PET-OMat-S+D3(BJ) (machine-learned potential) run on ordered ZnCl1.5Br0.5 (P3m1) finished: frequency of the lowest Γ-point optical mode (negative values denote imaginary frequencies) = 24.69 cm⁻¹
PBEsol run on AgIn (C2/m), biaxial ε_∥ = -1.2%, (001) plane finished: D(E) averaged from about 0.2 eV below to about 0.2 eV above E_F = 0.306 states/eV per atom, mean Fermi velocity ⟨v_F⟩ = 12.31 10⁵ m/s, elastic strain energy = 2.240 meV atom⁻¹, direction-averaged in-plane stress σ_ip (positive for tension) = -1.542 GPa
PBE run on orthorhombic BTO, biaxial ε_∥ = +0.5%, (001) plane finished: volume per atom = 13.7 Å³/atom; vs measured: unstrained BaTiO3 (Amm2): volume 12.87 Å³/atom (diffraction)
optB88-vdW run on CuCd (Pm-3m), +1.5% (001) biaxial strain, out-of-plane dimension fixed finished: D(E) averaged from about 0.2 eV below to about 0.2 eV above E_F = 0.270 states/eV per atom, mean Fermi velocity ⟨v_F⟩ = 14.14 10⁵ m/s, elastic strain energy = 4.177 meV atom⁻¹, direction-averaged in-plane stress σ_ip (positive for tension) = 2.604 GPa
LAK run on potassium tetrafluorocuprate(II) (K2CuF4) (Fmmm) (remark: not the ground state) finished: largest atomic spin magnetic moment = 0.780 μ_B
PBE run on GeSi8C (Imm2) finished: a = 3.727 angstrom, b-axis length = 3.728 angstrom, lattice parameter c = 26.49 angstrom, ρ = 2.791 g/cm^3, mean distance to the closest neighbouring atom = 2.265 angstrom
PBE run on Sn3SiO8 (R-3), -3% biaxial strain in the (10-10) plane finished: direction-averaged in-plane stress σ_ip (positive for tension) = -14.29 GPa
r2SCAN run on AgBiO2 (P4mm) (remark: doubtful: the gap is so narrow that the bands may be inverted) finished: m_e* = 0.47 m0
LDA run on VSn2S6 (P-3m1) (remark: doubtful: it includes the strain energy of another functional's geometry) finished: formation energy from the elements = -0.61 eV/atom
rev-vdW-DF2 run on PtPdSe4 (P21/c), -2% [001] uniaxial strain finished: a = 7.914 angstrom, b-axis length = 5.789 angstrom, lattice parameter c = 5.802 angstrom, ρ = 7.713 g/cm^3, mean distance to the closest neighbouring atom = 2.432 angstrom, shortest bond length from Pt to its first coordination sphere = 2.440 angstrom
PET-MAD-S 1.6 (machine-learned potential) run on LaIrIn5 (P4/mmm), +0.8% biaxial strain in the (001) plane finished: elastic strain energy = 1.014 meV atom⁻¹, direction-averaged in-plane stress σ_ip (positive for tension) = 0.842 GPa
PET-MAD-S 1.6 (machine-learned potential) run on IrPt2Ni5Si8 (Pm) finished: volume per atom = 13.0 Å³/atom